Computed values

[r2SCAN meta-GGA] Ca4CI4 (I4/mmm, No. 139), external pressure of 4.5 GPa: lattice constant a = 5.237 Å, cell parameter along the c axis = 17.72 Å, volumetric mass density = 4.647 g/cm³, mean nearest-neighbour distance = 2.856 Å, min. I–1NN distance = 3.201 Å, first-shell I bond distance (max.) = 3.232 Å
[DFT (PBEsol)] niobium tungsten molybdenum silicide (NbWMoSi6) (Fmm2, No. 42), +1.6% equibiaxial strain in (001): volume = 14 A^3/atom
[DFT-LDA] tantalum carbide (TaC) (P3m1, No. 156): N(E) within ~0.2 eV of EF = 0.483 states/eV per atom
[DFT (PBE)] zirconium vanadium tungsten selenide (Zr2VWSe8), two-dimensional structure, +3.6% in-plane biaxial strain (remark: not the ground state): WF = 5.3 eV
[DFT (PBE)] Cs2RbAsBr6 (Fm-3m, No. 225), +0.5% equibiaxial strain in (001): computed smallest valence-to-conduction band gap at the same k-point = 2.885 eV
[DFT (PBEsol)] MnPtGa2 (Fm-3m), on the lattice of MnCoGa2 (remark: doubtful): N(E) within ~0.2 eV of EF = 0.415 states/eV per atom
[DFT (PBEsol)] Sr2NCl (R-3m), -2% biaxial strain in the (0001) plane: static εr = 15
[DFT (PBEsol)] CaCN2 (R-3m): frequency of the lowest Γ-point optical mode (negative values denote imaginary frequencies) = 249.7 cm-1, mean clamped-ion dielectric constant = 3.449, static refractive index n(0) averaged over directions = 1.857, birefringence n∥ − n⊥ relative to the optic axis = 0.511
[PET-OMat-S (machine-learned potential)] L10 PtPd, +1.5% equibiaxial strain in (001): volume = 15 A^3/atom
[DFT (PBEsol)] nickel scandium tin oxide (NiSc2SnO6) (P-6m2, No. 187): volume = 12 A^3/atom
[GFN1-xTB (tight binding)] wurtzite InP (P63mc), +1.6% uniaxial strain along [1-100]: E_strain = 1.542 meV atom⁻¹, σ_uniaxial (tensile > 0) = 1.169 GPa
[r2SCAN meta-GGA] Zn7S6Se (Imm2), -1.5% biaxial strain in the (001) plane, other dimensions held: harmonic average of the effective mass of holes over crystal directions = 0.449 m_e, E_strain = 5.127 meV atom⁻¹, mean in-plane normal stress in the tension-positive convention = -2.635 GPa
[DFT-LDA] GeSb2S4, two-dimensional structure, -0.5% in-plane biaxial strain (remark: doubtful): EA = 6.1 eV
[DFT (PBEsol)] wurtzite BP (P63mc): computed band gap Eg = 0.8 eV [experimental value: BP (F-43m): band gap 2.0 eV (300 K)]
[PET-OMat-S+D3(BJ) (machine-learned potential)] β-InSe (P63/mmc, No. 194): C44 = 9.28 GPa
[PET-OMat-S (machine-learned potential)] WRu2Al intermetallic (Fm-3m, No. 225): frequency of the lowest Γ-point optical mode (negative values denote imaginary frequencies) = 149.3 cm-1